Computed values

formula; symmetry; case; functional; remark; result; measured
Sc2Ge3; Immm; (121) surface; r²SCAN; -; E_surf 0.93 J/m^2; -
SnCdP2 chalcopyrite; -; -; AMSET without the carriers' screening of phonons (r2SCAN's bands fitted to HSE06's, with spin-orbit coupling); -; "AMSET-calculated hole mobility μh at 600 K 62 cm² V⁻¹ s⁻¹; (S²σ)_max for hole doping (AMSET, T = 600 K) 40.8 μW/(cm K²); S (AMSET, p = 10¹⁹ cm⁻³, T = 600 K) 399 uV/K; ZT_max (p-type, T = 600 K, κph assumed) 0.99; AMSET hole mobility along the second-best axis at 600 K 59 cm² V⁻¹ s⁻¹; 1/τ_POP (holes, pure crystal, 600 K) 50.3 per ps"; -
ZnRh4Si2; P4/mmm, #123; -; r²SCAN; -; ρph(300 K) along the best-conducting direction (r2SCAN) 4.77 uOhm cm; -
GaScO3; C2/m, #12; gap: HSE06, wavelength: 589, thickness: 500; an independent-particle absorption spectrum (r2SCAN, shifted to HSE06's gap); -; "computed offset of the absorption edge above Eg 0.07 eV; index of refraction n for 589 nm light 1.92; birefringence value (Δn) at λ = 589 nm 0.069"; -
NbGaSr2O6; I4/m, #87; -; r2SCAN+U; without LO-TO splitting; ω_max(Γ) 834 1/cm; -
LaFeSi2; Cmcm; -; r²SCAN; -; ΔEf -0.58 eV atom⁻¹; -
In4HgNa(151) surface; Cmmm, #65; -; r²SCAN; -; E_surf 0.36 J/m^2; -
In9Ag2Na3; Immm, #71; -; r²SCAN; -; "density 6.30 g/cm³; E_compound − E_competing phases 11 meV atom⁻¹; crystal binding energy relative to isolated atoms 2.35 eV atom⁻¹; density of states at the Fermi level 0.33 per eV per atom"; -
FeBiLi4Te2O12; P1, #1; -; r²SCAN; -; volume per atom 10.4 Å^3/atom; -
BeZnO2; I-42d, #122; temperature: 300, mass of: Be, mass: 65.4; Boltzmann equation in the hybrid HSE06, with Be's mass set to 65.4; -; "average κL at 300 K (HSE06 BTE, one element's mass modified) 29.19 W/m·K; largest principal value of the HSE06 BTE lattice thermal conductivity tensor at 300 K after mass substitution on one element 31.01 W/m·K; smallest principal value of the HSE06 BTE lattice thermal conductivity tensor at 300 K with the mass of one element artificially altered 25.55 W/m·K; lattice thermal conductivity anisotropy ratio κ_max/κ_min at 300 K (BTE, HSE06, one element's mass changed) 1.21; mean lattice thermal conductivity κl at 300 K from HSE06 Boltzmann transport, with all elements monoisotopic and one assigned a different mass 30.39 W/m·K; average phonon linewidth-to-frequency ratio at 300 K from the HSE06 Boltzmann transport equation with the mass of one element altered 1.30 %"; -
VGaO4(010) surface; C2/m, #12; -; r2SCAN+U; -; E_surf 0.57 J/m^2; -
Ho2O3; C2/m, #12; -; HSE06; 4f levels left out; "computed lowest direct bandgap 5.84 eV; computed band-gap energy (incl. SOC) 5.60 eV"; Ho2O3 (Ia-3): band gap 5.3 eV, band gap 5.42 eV
NbScCa2O6; P21/c, #14; -; r²SCAN; -; computed energy gap 3.84 eV; -
Cu11Mn13O32; C2/m; -; Boltzmann equation in r2SCAN+U; without scattering by electrons or spins; average lattice thermal conductivity at 300 K for a grain size of 50 nm (r2SCAN+U) 3.0 W/m·K; -
Y4ZnGa3; Imm2; -; r²SCAN; -; "density 5.49 g/cm³; E_compound − E_competing phases 13 meV atom⁻¹; density of states at the Fermi level 0.57 per eV per atom"; -
NaZn2GaTe4; I-4; -; r²SCAN; -; "density 4.88 g/cm³; E_compound − E_competing phases 68 meV atom⁻¹; crystal binding energy relative to isolated atoms 2.57 eV atom⁻¹"; -
YCrGeO5; Pbam; -; derived from displacements and Berry phases for the dielectric response (r2SCAN+U); -; mean polar phonon frequency 249 1/cm; -
Sn2BaO5; Pbam, #55; -; HSE06; -; "a-axis lattice thermal conductivity at 300 K (BTE, HSE06) 6.18 W/m·K; phononic thermal conductivity κph parallel to the crystallographic b axis at 300 K from the BTE at the HSE06 level 9.42 W/m·K; component of the lattice thermal conductivity tensor along c at 300 K (DFT-HSE06, BTE) 9.05 W/m·K; phonon mean-free-path at a normalised accumulated thermal conductivity of 0.5 at 300 K (Peierls–Boltzmann equation, HSE06) 101.7 nm; direction-averaged LTC in the isotopically pure limit at 300 K (phonon BTE at the HSE06 level) 8.33 W/m·K; relative contribution of four-phonon processes to the scattering of heat-carrying modes at 300 K, from the Boltzmann transport equation with HSE06 3.7 %"; -
rock-salt BaO; Fm-3m; temperature: 300, carriers: electrons, doping: 19; r²SCAN; -; "effective polar-mode energy Epo 49 meV; longitudinal elastic constant supplied to AMSET 127 GPa"; -
MgHg4Se5; I-4; -; r2SCAN+rVV10; -; ΔEf -0.46 eV atom⁻¹; -
SnTb2S5; Pbam, #55; -; r²SCAN; -; "modulus of elasticity in shear 49 GPa; Young's modulus 122 GPa"; -
Al8CoTi2(113) surface; P4/mmm, #123; non-spin-polarized; r²SCAN; -; workfunction 4.57 eV; -
β-TeO3; -; -; HSE06; -; computed energy gap 2.62 eV; band gap 3.25 eV (VF3-type rhombohedral (phase I, beta-TeO3), powder)
SnAg3Te3(100) surface; P21/c, #14; -; r2SCAN+rVV10; -; E_surf 0.21 J/m^2; -
Y2O2S; P-3m1; temperature: 300; Boltzmann equation in PET-MAD, on a structure that the potential relaxed and DFT didn't; -; "MLIP-BTE ⟨κ_lat⟩ at 300 K 13.95 W/m·K; κph at 300 K along the most thermally conductive direction, from the BTE using a machine learning potential (MLP) 15.45 W/m·K; smallest principal value of the MLIP-based BTE lattice thermal conductivity tensor at 300 K 10.95 W/m·K; ratio of largest to smallest principal lattice thermal conductivity at 300 K from the phonon Boltzmann equation with a machine-learnt potential 1.41; mean lattice contribution to the thermal conductivity at 300 K with all elements monoisotopic (Boltzmann equation, machine-learnt potential) 14.02 W/m·K; MLIP-BTE average phonon linewidth normalized by frequency at 300 K 1.17 %"; -
Cu2CdSiSe3S; Cm; -; Boltzmann equation in r2SCAN; -; "off-diagonal fraction κOD/κL at 300 K (BTE, r2SCAN) 3.19 %; ratio of κL in the most conductive direction to that in the least conductive at 300 K (Boltzmann transport, r²SCAN) 1.19; lattice thermal conductivity along the least conductive direction at 300 K (BTE, r2SCAN) 2.91 W/m·K; r2SCAN Boltzmann-equation mean phonon linewidth relative to frequency at 300 K 3.46 %; mean phonon thermal conductivity at 300 K calculated with the r2SCAN functional 3.24 W/m·K"; -
InTa4C2; Cmcm, #63; -; r²SCAN; -; "density 13.95 g/cm³; E_compound − E_competing phases 260 meV atom⁻¹; crystal binding energy relative to isolated atoms 7.40 eV atom⁻¹; density of states at the Fermi level 0.42 per eV per atom"; -
Cu3YSe3; R-3, #148; -; HSE06 with independent particles; -; "independent-particle optical dielectric constant from the HSE06 band structure 8.05; linear absorption coefficient at a wavelength of 193 nm from HSE06 hybrid-functional bands 94.48 per μm"; -
Zn2GeS4; I-42m, #121; -; DD-RSH-CAM with spin-orbit coupling; -; computed DD-RSH-CAM Eg(min. direct) − Eg(fundamental) 0.00 eV; -
CaCr4C4; I4/m; -; r²SCAN; -; "ratio of the second-largest to the largest principal plasma energy 0.84; solar absorptivity of a planar surface 50 %; light transmittance τv of a layer of thickness 200 nm under daylight illumination 0.00 %; negative of the ratio of the real to the imaginary part of the permittivity at 555 nm 0.00; reflectance R at λ = 555 nm 47 %; difference in reflectivity between polarization directions at a wavelength of 555 nm 4 points"; -
Rh2KAs2; I4/mmm, #139; -; r2SCAN+rVV10; -; "majority-minus-minority spin polarisation of the current 0.00 %; rms group velocity of electrons at the Fermi energy 5.80 10⁵ m/s; lowest Drude plasma frequency in any crystal direction 1.57 eV; ρ0λ 24.6 10⁻¹⁶ Ω m²; resistivity × electron MFP, best axis 17.6 10⁻¹⁶ Ω m²; worst-axis ρλ product 117.4 10⁻¹⁶ Ω m²"; -
In5CuSe4S4; C2, #5; temperature: 300; r²SCAN; -; "κL along the highest-κ direction at 300 K (r2SCAN, BTE) 4.66 W/m·K; Tr(κL)/3 of the isotopically pure material at 300 K (BTE, r2SCAN functional) 4.04 W/m·K; fractional four-phonon contribution to the inverse lifetime of heat-carrying phonons at 300 K from Boltzmann transport theory at the r2SCAN level 17.4 %; MFP below which phonons contribute 50% of κ_lat at 300 K (r²SCAN, BTE) 69.4 nm; κ_lat along the a axis at 300 K from the phonon Boltzmann equation in r2SCAN 3.66 W/m·K; BTE-calculated b-direction phonon thermal conductivity κph at 300 K in r2SCAN 4.66 W/m·K"; -